We ran r2SCAN on cubic TiSrO$_3$ (No. 221) (on the lattice of SrZrO3) and found that its calculated smallest direct gap is 2.261 eV. Experiment gives unstrained TiSrO3 (Pm-3m) a smallest direct gap of 3.85 eV (spectroscopic ellipsometry at room temperature).